Computed values

formula; symmetry; case; method; remark; result; experiment
ordered Hf0.5Ti0.5Si2; F222; (110)-oriented surface, 8.5 Å film; GGA-PBE; doubtful: it includes the strain energy of another functional's geometry; specific surface energy 2.16 J/m^2; -
CoCs3F6; Fm-3m; -; GGA-PBEsol; not the ground state; net magnetization 0.40 μB per atom; -
wurtzite zinc(II) sulfide; -; neutral interstitial lithium, 36-atom cell, Zn-rich; PET-OMat-S (machine-learned potential); -; defect formation energy -0.13 eV; -
FeCo; Cmmm; (100)-oriented surface, 7.0 Å film; GGA-PBEsol; -; net magnetization 2.22 μB per atom; -
ZnPbO2; P21/m; (010)-oriented surface, 16.5 Å film; SCAN; doubtful: it includes the strain energy of another functional's geometry; specific surface energy 0.37 J/m^2; -
LuGe2NbO8; I-4m2; -; SevenNet-l3i5 (machine-learned potential); -; "G_VRH 76.77 GPa; aggregate Young's modulus Y (VRH) 202.7 GPa; second-order elastic constant C11 320.7 GPa; second-order elastic constant C12 79.86 GPa; second-order elastic constant C13 125.0 GPa; second-order elastic constant C33 414.5 GPa"; -
ordered GaP0.4As0.6; Cm; neutral antisite gallium on the phosphorus sublattice, 30-atom cell, from the pure elements; DFT-LDA; doubtful: it includes the strain energy of another functional's geometry; defect formation energy 2.06 eV; -
ordered Ta0.5Nb0.5Sb; Imm2; -; PET-OMAD-S (machine-learned potential); -; formation energy -0.13 eV/atom; -
beta-NaFeO2-type magnesium silicon nitride; -; (100)-oriented surface, 13.3 Å film; PBE0@PBE; -; computed minimum direct band gap 4.312 eV; MgSiN2 (Pna21): smallest direct gap = 6.35 eV (film, optical transmittance)
2H-gallium monoarsenide; -; (10-10)-oriented surface, 6.9 Å film; GGA-PBEsol; -; computed minimum direct band gap 1.135 eV; bulk GaAs (zincblende, F-43m): band gap = 1.4 eV
ordered Mg0.75Cd0.25F2; P2/m; -; SevenNet-l3i5 (machine-learned potential); -; cell volume per atom 12.5 A^3/atom; -
AlGa2N3; R3; nitrogen-site sulfur (site 3 of 4), 16.7% S; GGA-PBE; -; "c-axis lattice parameter 16.39 Å; average distance from the dopant site to its 4 nearest neighbors 2.339 Å; change in cell volume per atom 13.97 %"; -
ordered Ga0.75Al0.25As0.5P0.5; P1; gallium-site lead (site 3 of 3), 1 in 12; r2SCAN meta-GGA; -; "cell parameter a 3.964 Å; lattice parameter b 6.873 Å; c-axis lattice parameter 6.890 Å; average distance from the dopant site to its 4 nearest neighbors 2.725 Å; change in cell volume per atom 2.753 %"; -
ordered CsIn0.5Al0.5Br2Cl; I4/mmm; (100)-oriented surface, 15.8 Å film; WC; doubtful: the cells may differ in a second way, such as a distortion that only some of them made, so their differences needn't come from the stated change; E_vac − E_CBM 2.46 eV; -
AgP2BiSe6; R-3; two-dimensional (2D) nanosheet, 2 layers; PBE+D3(BJ); -; computed minimum direct band gap 1.443 eV; bulk AgP2BiSe6 (R-3): smallest direct gap = 1.67 eV (20 K, micro-thermoreflectance)
half-Heusler PdScSb; F-43m; (110)-oriented surface, 4.4 Å film; GGA-PBEsol; -; E_vac − E_CBM 3.56 eV; -
ordered Na0.5Li0.5TaO3; R3; -; GGA-PBE; -; "cell parameter a 5.399 Å; c-axis lattice parameter 13.89 Å"; -
Ir3Ge7-type trimolybdenum heptaantimonide; -; antimony-site phosphorus (7-fold site), 1 in 28; TPSS; doubtful: it includes the strain energy of another functional's geometry; energy of substitution 0.01 eV; -
Al2AsSb; R3m; (11-20) surface, 4.2 Å film; GGA-PBE; -; E_vac − E_CBM 3.68 eV; -
ordered HgTe0.25S0.75; P-43m; -; DFT-LDA; -; formation energy -0.22 eV/atom; -
InGaAs2; Pmn21; (100) surface, 6.2 Å film; HSEsol; -; E_vac − E_CBM 4.52 eV; -
V; Im-3m; (311) surface, 5.9 Å film; GGA-PBEsol; -; WF 3.40 eV; V (bcc, Im-3m): work function = 4.11 eV (photoelectric)
MgCaF4; P4/mmm; -; GW (G₀W₀@PBE); -; computed band-gap energy 9.70 eV; -
AlSc5N6; C2/m; (100)-oriented surface, 13.4 Å film; PW91; -; E_vac − E_CBM 3.26 eV; -